Computed values

Crystal & Symmetry & Case & Theory & Remark & Result & observed \\
\hline
manganese disulfide & R3̄m & - & DFT (r2SCAN) & - & highest spin magnetic moment among all atomic sites 3.159 μ_B & MnS2 (pyrite, Pa-3): ordered moment 5 μB (for Mn) \\
copper selenite & P1̄ & at 2 GPa & rVV10 & not the ground state & highest spin magnetic moment among all atomic sites 0.599 μ_B & CuSeO3 (monoclinic, P21/c) at ambient pressure: ordered moment 0.73 μB (for Cu, 1.5 K, neutron diffraction) \\
VH₄O₂Cl₂ & C2/m & - & hybrid DFT (HSE06) & not the ground state & highest spin magnetic moment among all atomic sites 2.431 μ_B & - \\
NiPbF₆ & R3̄ & - & LDA+U & - & highest spin magnetic moment among all atomic sites 1.806 μ_B & - \\
LiRuF₆ & P312 & (0001)-plane biaxial strain: +2.4%, cell clamped out of plane & hybrid DFT (HSE06) & - & highest spin magnetic moment among all atomic sites 1.895 μ_B; energy difference ΔE with respect to the unstrained lattice 2.562 meV atom⁻¹; average of the two in-plane principal stresses (tension taken as positive) 1.242 GPa & - \\
AgMnO2 & C2/m & - & DFT (r2SCAN) & not the ground state & highest spin magnetic moment among all atomic sites 3.474 μ_B & - \\
NaMoTl2F6 & Fm-3m & +1% biaxial strain in the (111) plane & DD-r2SCANH & - & highest spin magnetic moment among all atomic sites 2.022 μ_B & - \\
CrTiSi₃C₅ & P3m1 & biaxially strained by -1% in the (0001) plane & r2SCAN+rVV10 & - & highest spin magnetic moment among all atomic sites 1.783 μ_B; energy difference ΔE with respect to the unstrained lattice 3.308 meV atom⁻¹; average of the two in-plane principal stresses (tension taken as positive) -4.867 GPa & - \\
Ba₂MnTeO₆ & Fm3̄m & biaxially strained by +1.5% in the (001) plane & TM & not the ground state & highest spin magnetic moment among all atomic sites 4.447 μ_B & unstrained Ba2MnTeO6 (Fm-3m): ordered moment 4.34 μB (for Mn, 2.1 K, neutron powder diffraction) \\
dicesium hexachloroplutonate & P3̄m1 & - & TM & - & highest spin magnetic moment among all atomic sites 4.273 μ_B & - \\
Ca3FeCu2O6 & C2/m & - & hybrid DFT (HSE06) & - & highest spin magnetic moment among all atomic sites 2.733 μ_B & - \\
rhombohedral La₂MnNiO₆ & R3̄ & - & PBEsol+SOC & - & highest spin magnetic moment among all atomic sites 2.852 μ_B; maximum on-site orbital magnetic moment (absolute value) 0.124 μ_B & La2MnNiO6 (double perovskite): ordered moment 3 μB (ceramic, for Mn, neutron diffraction) \\
Mg₄MnSe₂Te₃ & Imm2 & constrained to the Cd₄MnSe₂Te₃ lattice & DFT (r2SCAN) & - & highest spin magnetic moment among all atomic sites 4.608 μ_B & - \\
Ni2SiO4 & Fd-3m & +3% biaxial strain in the (111) plane & vdW-DF & - & highest spin magnetic moment among all atomic sites 1.583 μ_B; energy difference ΔE with respect to the unstrained lattice 15.43 meV atom⁻¹; average of the two in-plane principal stresses (tension taken as positive) 8.624 GPa & unstrained Ni2SiO4 (Pnma): ordered moment 2.03 μB (for Ni, 2 K, neutron powder diffraction) \\
oxygen & P4₂/mnm & - & r2SCAN+D3(BJ) & - & highest spin magnetic moment among all atomic sites 0.659 μ_B & - \\
Fr₂MoOI₅ & I4mm & -4.5% uniaxial strain parallel to [110] & LAK & not the ground state & highest spin magnetic moment among all atomic sites 0.898 μ_B & - \\
Fe₃GaSn₂ & P6/mmm & - & PBEsol+SOC & - & highest spin magnetic moment among all atomic sites 1.972 μ_B; maximum on-site orbital magnetic moment (absolute value) 0.069 μ_B & - \\
InGeCrF₆ & P3 & - & hybrid DFT (HSE06) & - & highest spin magnetic moment among all atomic sites 2.578 μ_B & - \\
Eu₂FeH₆ & Fm3̄m & (001)-plane biaxial strain: +1%, cell clamped out of plane & DFT (PBEsol) & - & highest spin magnetic moment among all atomic sites 6.558 μ_B; energy difference ΔE with respect to the unstrained lattice 0.772 meV atom⁻¹; average of the two in-plane principal stresses (tension taken as positive) 1.568 GPa & - \\
K₂V₂Br₅Cl & Amm2 & constrained to the Rb₂V₂Br₅Cl lattice & BLYP+U & - & highest spin magnetic moment among all atomic sites 2.710 μ_B & - \\
Ti6CoCuRh4 & I4/mmm & - & DFT (PBEsol) & doubtful: two programs disagree under PBEsol & highest spin magnetic moment among all atomic sites 0.889 μ_B & - \\
GdScO2 & R-3m & - & LDA+U & - & highest spin magnetic moment among all atomic sites 6.863 μ_B & - \\
nickel tungstate & P2/c & biaxially strained by +0.75% in the (010) plane & DFT (PBEsol) & not the ground state & highest spin magnetic moment among all atomic sites 1.532 μ_B; energy difference ΔE with respect to the unstrained lattice 1.032 meV atom⁻¹; average of the two in-plane principal stresses (tension taken as positive) 2.098 GPa & unstrained NiWO4 (P2/c): ordered moment 2.25 μB (single crystal, for Ni, single-crystal neutron diffraction) \\
CuC₂N₂S₂ & P1̄ & - & optB86b-vdW+SOC & not the ground state & highest spin magnetic moment among all atomic sites 0.417 μ_B; maximum on-site orbital magnetic moment (absolute value) 0.035 μ_B & ordered moment 0.3 μB (triclinic chain structure, for Cu, 1.4 K, powder neutron diffraction) \\
Sr₂Fe₂OS₂Cl₂ & I4/mmm & -2% uniaxial strain parallel to [001] & hybrid DFT (HSE06) & - & highest spin magnetic moment among all atomic sites 3.573 μ_B; energy difference ΔE with respect to the unstrained lattice 2.050 meV atom⁻¹; uniaxial stress σ (positive in tension) -1.692 GPa & - \\
Ba2LaRuO6 & P-1 & +1% biaxial strain in the (100) plane & rev-vdW-DF2 & not the ground state & highest spin magnetic moment among all atomic sites 1.946 μ_B & unstrained Ba2LaRuO6 (P-1): ordered moment 1.96 μB (powder, for Ru, neutron diffraction) \\
FrMnBr₂Cl & Cmcm & - & MGGAC & not the ground state & highest spin magnetic moment among all atomic sites 4.575 μ_B & - \\
AcCuSeO6 & P312 & on the lattice of AcCuTeO6 & DFT (PBEsol) & doubtful: two programs disagree under PBEsol & highest spin magnetic moment among all atomic sites 0.874 μ_B & - \\
Fe2BiSbO8 & Immm & - & LDA+U & not the ground state & highest spin magnetic moment among all atomic sites 4.283 μ_B & - \\
CaFeBiHfO₆ & R3 & - & WC & not the ground state & highest spin magnetic moment among all atomic sites 3.956 μ_B & - \\
YCrO3 & R-3c & - & DFT (PBEsol) & not the ground state & highest spin magnetic moment among all atomic sites 2.283 μ_B & YCrO3 (Pnma): ordered moment 2.96 μB (for Cr, 4.2 K) \\
stannite-type Cu₂CoGeSe₄ & - & - & AM05+SOC & - & highest spin magnetic moment among all atomic sites 1.981 μ_B; maximum on-site orbital magnetic moment (absolute value) 0.200 μ_B & - \\